Compound; Symmetry; System; Functional; Remark; Result; lab value
CaGeN2; I-42d; -; G0W0@r2SCAN; -; "least direct gap by G0W0 from r2SCAN 4.33 eV; excess of the least direct gap over the band gap by G0W0 from r2SCAN 0.00 eV"; -
RbAlO2; Fd-3m; -; r2SCAN+rVV10; -; volume 16.0 Å³/atom; volume = 15.47 Å³/atom (diffraction)
CuSi2BN4; I-42m; -; HSE; -; computed band gap 3.67 eV; -
KCrCoP2; I-4m2; j: 0.55, double counting: fixed, kelvin: 600; PBEsol+DMFT at 600 K with J = 0.55 eV and a fixed double counting, paramagnetic; -; "paramagnet's gap by DMFT 0.0 eV; mass enhancement by DMFT 1.7; electronic heat capacity coefficient γ by DMFT, per formula unit 29.7 mJ/(mol K²); paramagnet's largest lasting local moment along one axis by DMFT 0.9 μB; largest instantaneous local moment along one axis by DMFT 2.08 μB"; -
NdBi2O4Br; P4/mmm; -; r²SCAN; 4f moments left out; net magnetic moment 0.00 μB/atom; -
NH4MnAs3S6; R3; -; a test of r2SCAN's magnetic order (no splitting calculated); -; mean altermagnetic splitting in HSE06 0.000 eV; -
wurtzite manganese(II) oxide; -; -; GGA-PBE; -; volume 12.8 Å³/atom; volume = 13.26 Å³/atom (diffraction)
SmAgAs2; P4/nmm; -; r²SCAN; -; formation energy -0.89 eV/atom; -
PaCI; P4/nmm; -; r2SCAN+rVV10; -; net magnetic moment 0.00 μB/atom; -
silver thiophosphate; Pmn21; -; HSE; -; computed least direct gap 2.25 eV; optical gap = 2.43 eV (at room temperature, by diffuse reflectance)
Ba2Ac3As4; C2/m; -; r²SCAN; -; formation energy -1.52 eV/atom; -
rubidium indium diselenide; I4/mcm; -; HSEsol; -; formation energy -1.04 eV/atom; -
cesium manganese bromide; P63/mmc; -; GGA-PBE; -; volume 34.6 Å³/atom; volume = 32.76 Å³/atom (diffraction)
CaYMn2O6; P21/m; -; r2SCAN+U; -; "density 5.14 g/cm³; energy above competing phases -3 meV/atom; states at Fermi level 0.13 per eV per atom"; -
vacancy-ordered double perovskite cesium hafnium bromide; Fm-3m; -; GGA-PBE; -; formation energy -1.70 eV/atom; formation enthalpy = -1793 kJ/mol (298 K)
Lu7P3S6; P-31m; -; HSE; -; computed least direct gap 2.18 eV; -
CaScO2Cl; C2/m; -; HSE; -; formation energy -3.24 eV/atom; -
Ba5PdInPb; Fmmm; -; r²SCAN; -; net magnetic moment 0.00 μB/atom; -
ZnMnF5; C2/c; -; r2SCAN+U; -; volume 12.6 Å³/atom; -
tungsten tetrachloride; P-1; -; r2SCAN+U+rVV10; the magnetic order is undecided; net magnetic moment 0.40 μB/atom; -
LiFeScSe3; P6322; -; r2SCAN+rVV10; -; volume 19.3 Å³/atom; -
CaMgP2Se6; R3; -; r2SCAN+rVV10; -; volume 25.4 Å³/atom; -
Rb2MnCl6; Fm-3m; -; r²SCAN; -; "largest atomic moment 2.92 μB; magnetisation 0.00 T; lead of parallel spins over the best other order -3 meV per magnetic atom"; -
EuSiF6; P42/mcm; -; r²SCAN; -; volume 12.6 Å³/atom; -
La3IrO7; Cmcm; -; r2SCAN+rVV10; -; formation energy -2.91 eV/atom; -
KMnSn3O8; Cm; -; r2SCAN+U; the magnetic order is undecided; net magnetic moment 0.31 μB/atom; -
BiAu3S3; R-3c; -; r2SCAN+D4; -; net magnetic moment 0.00 μB/atom; -
KCoCl3; R-3c; -; r2SCAN+U; -; volume 23.1 Å³/atom; -
Cs5GdS4; R3; -; GGA-PBE; -; computed least direct gap 1.52 eV; -
Ta4AlGe; I422; -; GGA-PBE; -; formation energy -0.26 eV/atom; -
KNaCu2Te2; P-3m1; -; HSE; -; computed least direct gap 1.73 eV; -
Co6IrPd; Fm-3m; -; GGA-PBE; -; "largest atomic moment 1.82 μB; magnetisation 1.39 T; size of the spin polarisation at Fermi level 69 %; lead of parallel spins over the best other order 92 meV per magnetic atom"; -